Calculated properties

Calculations on VW3 (space group No. 71) with DFT-HSE06 yield a calculated band gap of 0.0 eV.
With r²SCAN+D3(BJ), we obtain for Nb8Te3S (space group No. 107) a calculated band gap of 0.0 eV.
With DFT (LDA), we obtain for KMgP (space group No. 129) a calculated band gap of 1.8 eV.
Calculations on Mg2CdZnSe4 (space group No. 115) with DFT-HSE06 yield a calculated band gap of 2.7 eV.
Calculations on MgCd5Se6 (space group No. 21) with mBJ yield a calculated band gap of 2.2 eV.
Calculations on W2CSi (space group No. 26) with DFT-HSE06 yield a calculated band gap of 0.0 eV.
With TASK, we obtain for Cs3FI2 (space group No. 164) a calculated band gap of 6.6 eV.
With rev-vdW-DF2, we obtain for Ru4Al3In9 (space group No. 1) (biaxially strained by -1.2% in the (001) plane) a calculated band gap of 0.0 eV.
With r²SCAN+rVV10, we obtain for GaZrCN (space group R3m) a calculated band gap of 1.1 eV.
With r²SCANh, we obtain for ScGa2N3 (space group No. 71) (fixed ScIn2N3 cell) a calculated band gap of 1.2 eV.
Calculations on Co2N (space group No. 58) (+5.4% shear, axes [010] and [100]) with HISS (remark: doubtful: it relaxed to a cell whose proportions differ from the given one's by over 8%) yield a calculated band gap of 0.0 eV.
Calculations on Y3Sc2In2N7 (space group No. 166) with DFT-HSE06 yield a calculated band gap of 1.7 eV.
Calculations on AgCd2InS4 (space group No. 121) ((001) biaxial strain, ε∥ = -4.5%, ε⊥ = 0) with DD-r²SCANH yield a calculated band gap of 2.3 eV.
With DFT-HSE06, we obtain for Ag3PS4 (space group No. 31) (biaxially strained by +1% in the (100) plane) a calculated band gap of 2.2 eV. Experiment gives unstrained Ag3PS4 (Pmn21) an optical gap of 2.43 eV (at room temperature, by diffuse reflectance).
With DFT-HSE06, we obtain for Hf2TaV3N6 (space group No. 155) a calculated band gap of 0.0 eV.
With DFT (LDA), we obtain for Ga4NP2As (space group Pmm2) a calculated band gap of 0.0 eV.
Calculations on ScAlN2 (space group No. 166) (biaxially strained by +2% in the (0001) plane) with DFT (LDA) yield a calculated band gap of 0.4 eV.
Calculations on ZrP (space group No. 225) with LAK yield a calculated band gap of 0.0 eV.
With M06-SX, we obtain for Zn2SeCl2 (space group No. 164) a calculated band gap of 1.8 eV.
Calculations on HfV3C4 (space group No. 25) with DFT-PBEsol yield a calculated band gap of 0.0 eV.
Calculations on MgCdS2 (space group P-4m2) (-1.2% biaxial strain in the (001) plane) with DFT-HSE06 yield a calculated band gap of 3.0 eV.
With HSE12s, we obtain for Pb2SnS3 (space group No. 71) (biaxially strained by +1% in the (010) plane) a calculated band gap of 0.3 eV.
With rMGGAC, we obtain for NaLi3Se2 (space group P-4m2) (on the lattice of NaLi3Te2) a calculated band gap of 3.6 eV.
With DFT-HSE06, we obtain for SrHg3Ga (space group I4mm) (+0.75% uniaxial strain along [100]) a calculated band gap of 0.0 eV.
With DFT (LDA), we obtain for Sr2Li3Al4Si (space group P-4m2) (on the lattice of Sr2Zn3Al4Si) a calculated band gap of 0.0 eV.
Calculations on TlLaTe2 (space group No. 160) with WC yield a calculated band gap of 1.1 eV.
Calculations on Sc3HgGa2 (space group No. 123) with DFT-HSE06 yield a calculated band gap of 0.0 eV.
Calculations on Ni2Al (space group No. 139) (fixed Pt2Al cell) with DFT-HSE06 yield a calculated band gap of 0.0 eV.
Calculations on WCu (space group P63/mmc) (on the lattice of NbCu) with DFT-r2SCAN yield a calculated band gap of 0.0 eV.
Calculations on CsCu3Se2 (space group P-3m1) with PBEsol+D3(BJ) yield a calculated band gap of 1.3 eV.
Calculations on SrIn2I4 (space group No. 12) (biaxially strained by -1.6% in the (010) plane) with DFT-r2SCAN yield a calculated band gap of 2.4 eV.
Calculations on VTi2SiC4 (space group No. 156) (-1% axial strain in the [11-20] direction) with DFT-HSE06 yield a calculated band gap of 0.0 eV.